Simulation summary

HSE06 hybrid DFT gives Li2 O6 Sb1 Ta1 [#83] a computed band gap of 3.2 eV. GW (G0W0 from PBE) predicts that Al1 Ga1 N2 [#156] has a computed band gap of 4.1 eV. DFT (PBEsol) predicts that Hf1 N5 Zr4 [#87] (-0.5% [001] uniaxial strain) has a mean transverse strain of 0.072 %. SevenNet-l3i5 (machine-learned potential) gives W2MoGeSi5 [Cm] a shear modulus (Hill average) of 94.04 GPa and a Young's modulus (Hill average) of 245.7 GPa. MACE-MPA-0 (machine-learned potential) predicts that NaLiAl2O4 [Pc] has a formation energy of -2.8 eV/atom. DFT (PBEsol) predicts that L12 MgAg3 has a density of 8.524 g/cm³, a mean distance to the nearest neighbour of 2.883 Å, a lattice constant a of 4.077 Å and a mean distance from the Ag site to its 12 nearest neighbours of 2.883 Å. When MgAg3 (Pm-3m) is measured, a = 4.109 Å (diffraction). DFT (PBEsol) predicts that Bi2 Eu1 Mg2 [#164] has a volume of 30 Å³/atom. Experiment gives Bi2 Eu1 Mg2 (P-3m1) a volume of 30.90 Å³/atom (173 K, diffraction). DFT (PBEsol) gives wurtzite GaP [P63mc] (+3% biaxial strain in the (11-20) plane) a strain normal to the (11-20) plane of -1.393 %. HSE06+D3(BJ) gives zinc(II) selenide (ZnSe) [#129] (+3% biaxial (001) strain at constant perpendicular cell length) a computed smallest direct gap of 2.308 eV. When unstrained ZnSe (cubic, F-43m) is measured, the band gap is 2.67 eV (300 K). DFT (PBEsol) predicts that Br6 Cs1 K1 Pb2 [#123] has a computed band gap of 1.4 eV. DFT (PBEsol) gives C4 Ta1 V3 [#221] a formation energy of -0.5 eV/atom. GW (G0W0 from PBE) gives zinc-blende cadmium sulphide [#216] (-1% (110) biaxial strain) a computed smallest direct gap of 1.919 eV. In experiments on unstrained CdS (cubic, F-43m), the band gap is 2.5 eV (298 K). SCAN predicts that L12 Fe3Pd [#221] (ferromagnetic order) has a net magnetic moment of 2.3 μB/atom. WC gives K1 O6 Pb2 Sc1 [#38] (remark: doubtful) a density of states within about 0.2 eV of the Fermi level of 0.065 states/eV per atom. r2SCAN+rVV10 gives Mo3 S4 Se4 Ti1 [#25] (+3% (010) biaxial strain) a lattice constant a of 3.361 Å, a lattice constant b of 12.50 Å, a lattice constant c of 5.856 Å, a density of 5.265 g/cm³, a mean distance to the nearest neighbour of 2.492 Å and a shortest distance from Mo to its first shell of neighbours of 2.454 Å. DFT (PBEsol) predicts that Ge3 O8 Si1 [#148] (-1% (10-10) biaxial strain) has a computed smallest direct gap of 1.910 eV. DFT (PBEsol) gives Br2 H4 Mn1 O2 [#12] (remark: not the ground state) a volume of 14 Å³/atom. DFT (PBEsol) predicts that Ag1 Au3 Sb1 [#10] (lattice fixed to that of Au3InSb) has a density of states within about 0.2 eV of the Fermi level of 0.365 states/eV per atom. DFT (PBEsol) gives HfZrTi2O8 [Pm] a lattice constant a of 6.124 Å, a lattice constant b of 3.850 Å, a lattice constant c of 9.338 Å, a density of 3.721 g/cm³, a mean distance to the nearest neighbour of 1.892 Å and a β of the conventional cell of 90.02 °. GFN1-xTB (tight binding) gives Bi3 Se1 Te2 [#156] a bulk modulus of 64 GPa. PET-OMat-S (machine-learned potential) gives Ge9 Si1 [#119] an elastic constant C44 of 54.85 GPa, a Poisson's ratio (Hill average) of 0.197, a Vickers hardness (empirical estimate) of 6.675 GPa, a longitudinal speed of sound in a polycrystal of 4.934 km/s, a transverse speed of sound in a polycrystal of 3.031 km/s and an elastic Debye temperature of 347.6 K. rev-vdW-DF2 gives Cu2 O4 Sn1 Zn1 [#99] a volume of 14 Å³/atom. DFT (PBE) gives Co5 Pd1 [#187] (-2.4% (11-20) biaxial strain) a volume of 11 Å³/atom. DFT (PBE) predicts that Al1 Fe9 Ga2 [#139] has a net magnetic moment of 1.6 μB/atom. PBE+D3(BJ) gives Al1 Ga3 N4 [#6] (Pm-ordered, unlike-pair fraction 33%) a formation energy of -0.8 eV/atom. HSEsol gives stannic oxide (SnO2) [#152] a computed smallest direct gap of 3.276 eV. Experimentally, SnO2 (P42/mnm) has a band gap of 3.6 eV (300 K, optical). PET-OMAD-S (machine-learned potential) predicts that lithium hydride (LiH) [#225] (+1.6% [111] uniaxial strain) has an energy relative to the unstrained cell of 0.607 meV/atom and a uniaxial stress, positive in tension of 1.675 GPa. SevenNet-0+D3(BJ) (machine-learned potential) predicts that Ga2 Se1 Te1 [#187] has a lowest optical phonon at the zone centre (negative if imaginary) of 17.07 cm⁻¹. DFT (PBEsol) predicts that Al2 As4 Ga1 Sc1 [#139] has a computed band gap of 0.0 eV. DFT (PBEsol) gives nickel antimony sulfide (NiSbS) [#198] (+1.6% (001) biaxial strain) a density of 6.865 g/cm³, a mean distance to the nearest neighbour of 2.395 Å, a shortest distance from S to its first shell of neighbours of 2.324 Å, a longest distance from S to its first shell of neighbours of 2.564 Å and a strain normal to the (001) plane of -0.963 %. Experiment gives unstrained NiSbS (ullmannite, P213) a density of 6.65 g/cm³ (specific gravity of mineral). GFN1-xTB (tight binding) gives ZrMoS4 [P-6m2] (remark: doubtful: it relaxed to a cell whose proportions differ from the given one's by over 8%) an elastic constant C33 of 76.07 GPa, an elastic constant C44 of 7.16 GPa and a Poisson's ratio (Hill average) of 0.332. RPBE predicts that C4 Si1 Sn3 [#215] (-0.5% (001) biaxial strain) has a computed band gap of 1.6 eV.